Simulation summary

formula & symmetry & system & functional & remark & result & experimental value \\
\hline
germanium monotelluride & P6$_{3}$/mmc, #194 & - & r²SCAN & doubtful & D(E) averaged from about 0.2 eV below to about 0.2 eV above E$_{F}$ 0.136 states/eV per atom & - \\
CaIrO3-type Ga2O3 & Cmcm & - & MACE-MPA-0+D3(BJ) (machine-learned potential) & - & cell volume per atom 9.4 Å³/atom & Ga2O3 (C2/m): volume = 10.44 Å³/atom (273 K, diffraction) \\
spinel cobalt gallate & - & +2% uniaxial deformation along [110], cell otherwise fixed & PBE & - & nearest-neighbor distance averaged over all atoms 2.012 Å; shortest Co–X distance (X in the first shell) 2.000 Å; longest center-to-vertex distance in the Co coordination polyhedron 2.016 Å & - \\
open-framework Si (Si24) & Cmcm & - & PET-OMat-S (machine-learned potential) & - & E − E(I-43m) 5.48 meV atom⁻¹ & - \\
HfSn$_{3}$Se$_{8}$ & - & isolated sheet & PBEsol & doubtful & D(E) averaged from about 0.2 eV below to about 0.2 eV above E$_{F}$ 0.093 states/eV per atom & - \\
BAl$_{6}$PAs$_{6}$ & Imm2, #44 & - & PBE & - & cell volume per atom 21.7 Å³/atom & - \\
ordered W$_{0.5}$Mo$_{0.5}$S$_{0.75}$Se$_{1.25}$ & P3m1, #156 & biaxial ε$_{∥}$ = +0.75%, (0001) plane & GFN1-xTB (tight binding) & - & electron effective mass 0.91 m₀ & - \\
SbInSe$_{2}$Te & - & isolated sheet, keeping the SbGaSe$_{2}$Te lattice & HSE06 & doubtful & EA 3.74 eV & - \\
ScTaIn$_{2}$ & Cmmm, #65 & - & PET-OMat-S (machine-learned potential) & - & E$_{f}$ -0.09 eV/atom & - \\
tin(IV) sulfide & - & isolated sheet, ε$_{biax}$ = +4.5% in plane & PET-MAD-S 1.6 (machine-learned potential) & - & elastic strain energy 44.88 meV atom⁻¹; average in-plane stress σ$_{2D}$ (+ tensile, − compressive) 3.749 N/m & - \\
Pd2AgAu & Fm-3m & - & PBE & doubtful & D(E) averaged from about 0.2 eV below to about 0.2 eV above E$_{F}$ 0.534 states/eV per atom; mean Fermi velocity ⟨v$_{F}$⟩ 3.259 10⁵ m/s & - \\
CoNiAl2 & P4/mmm & - & SevenNet-l3i5 (machine-learned potential) & - & cell volume per atom 11.9 Å³/atom & - \\
ordered TiS$_{1.5}$Se$_{0.5}$ & P3m1, #156 & keeping the Mo$_{2}$S$_{3}$Se lattice & PBE+D3(BJ) & - & nearest-neighbor distance averaged over all atoms 2.410 Å; mean distance d$_{avg}$ of the 6 nearest atoms from the Ti site 2.427 Å & - \\
niobium disulphide & - & isolated sheet, ε$_{biax}$ = -1.5% in plane & PBE & - & D(E) averaged from about 0.2 eV below to about 0.2 eV above E$_{F}$ 0.583 states/eV per atom & - \\
TaNbC2 & Pmm2 & - & MACE-MPA-0 (machine-learned potential) & - & E$_{f}$ -0.23 eV/atom & - \\
4H-silicon carbide & P6$_{3}$mc, #186 & +2.4% uniaxial deformation along [1-100], cell otherwise fixed & HSE06 & - & calculated direct band gap 4.324 eV & unstrained SiC (3C, F-43m): smallest direct gap = 6.0 eV (298 K) \\
Pd$_{2}$Au & Immm, #71 & - & EAM (force field) & - & cell volume per atom 15.5 Å³/atom & - \\
TaSb2VO10 & Amm2 & +0.75% biaxial strain in the (010) plane & PBEsol & doubtful & m$_{h}$* (harmonic average over directions) 2.348 m₀ & - \\
ordered Sc$_{0.5}$Al$_{0.5}$N & Cm, #8 & +1.5% uniaxial strain parallel to [001] & r²SCAN & doubtful & m$_{h}$* (harmonic average over directions) 2.132 m₀ & - \\
TiTaSiGe & Pmmm, #47 & biaxial ε$_{∥}$ = -1%, (001) plane & r²SCAN & - & cell volume per atom 15.6 Å³/atom & - \\
hexagonal ReB2 & P63/mmc & at 1.5 GPa & PBEsol & - & D(E) averaged from about 0.2 eV below to about 0.2 eV above E$_{F}$ 0.211 states/eV per atom & - \\
HfCo$_{2}$ & Fd-3m, #227 & at a pressure of 6 GPa & PBE & - & calculated energy band gap 0.00 eV & - \\
HfSnO$_{4}$ & Cmmm, #65 & -2.4% uniaxial strain parallel to [100] & optB88-vdW & - & elastic strain energy 7.508 meV atom⁻¹; tension-positive uniaxial stress -8.051 GPa & - \\
magnesia & Fm-3m, #225 & - & LDA & - & electron effective mass 0.35 m₀ & - \\